1. InGaSTe (space group P3̄m1), biaxially strained by -1% in the (0001) plane: PBEsol+D3 volume 26.3 Å³ per atom
2. Ca₃SbBr₃ (space group Pm3̄m): PBEsol volume 31.3 Å³ per atom
3. ordered Ta₁.₅Nb₂.₅Pt (space group Amm2): LDA volume 16.6 Å³ per atom
4. Ba₂GeO₄ (space group I4/mmm): PET-OMAD-S (machine-learned potential) volume 14.7 Å³ per atom
5. LaYSc2Au4Ga4 (space group C2/m): r2SCAN volume 20.3 Å³ per atom
6. Al₂VAsO₈ (space group F4̄3m): PBEsol+U volume 10.8 Å³ per atom
7. SrMgRh2N2 (space group P4/mmm): PET-OMAD-S (machine-learned potential) volume 15.6 Å³ per atom
8. BeZn₃S₂Se₂ (space group Amm2): r2SCAN volume 19.7 Å³ per atom
9. KCu₂As₂ (space group I4/mmm): r²SCAN+rVV10 volume 18.4 Å³ per atom
10. TiO₂(B) (space group C2/m): LDA volume 11.5 Å³ per atom; vs measured: TiO2 (P42/mnm): volume 10.40 Å³/atom (diffraction)
11. AlN (space group R3m): GAM volume 10.6 Å³ per atom; vs measured: AlN (P63mc): volume 10.43 Å³/atom (diffraction)
12. YPdAs (space group P6₃mc): r²SCAN+rVV10 volume 19.7 Å³ per atom
13. Cd₄SSe₂Te (space group Cm): Stillinger-Weber (force field) volume 28.4 Å³ per atom
14. Mg₂Cd₂STe₃ (space group Cm), P = 0.5 GPa: r2SCAN volume 31.2 Å³ per atom
15. MgCd₂SSe₂ (space group P3m1): r2SCAN volume 21.3 Å³ per atom
16. ZrAuGa (space group P63mc): HSEsol volume 18.1 Å³ per atom
17. AgO (space group P42/mmc): PBEsol volume 14.3 Å³ per atom; vs measured: AgO (C2/c): volume 13.33 Å³/atom (diffraction)
18. Ti₂W₂CN₃ (space group Pmm2): HSE03 volume 10.0 Å³ per atom
19. cubic CaSiO₃ perovskite (space group Pm3̄m), biaxially strained by +3% in the (110) plane: rigid-ion Morse (force field) volume 10.1 Å³ per atom; vs measured: unstrained CaSiO3 (P-1): volume 13.23 Å³/atom (diffraction)
20. Pd₂Ga₃ (space group P3̄m1): HISS volume 16.1 Å³ per atom
21. Ba2LaBiO6 (space group C2/m): r²SCAN+D3(BJ)-ATM volume 16.9 Å³ per atom
22. TiRh₂Ge₂ (space group I4/mmm), biaxially strained by +3% in the (001) plane: HSE06 volume 16.2 Å³ per atom
23. CaMgScWO₆ (space group Cm): r2SCAN volume 11.6 Å³ per atom
24. WTiC₂ (space group P31m): r²SCAN+SOC volume 11.2 Å³ per atom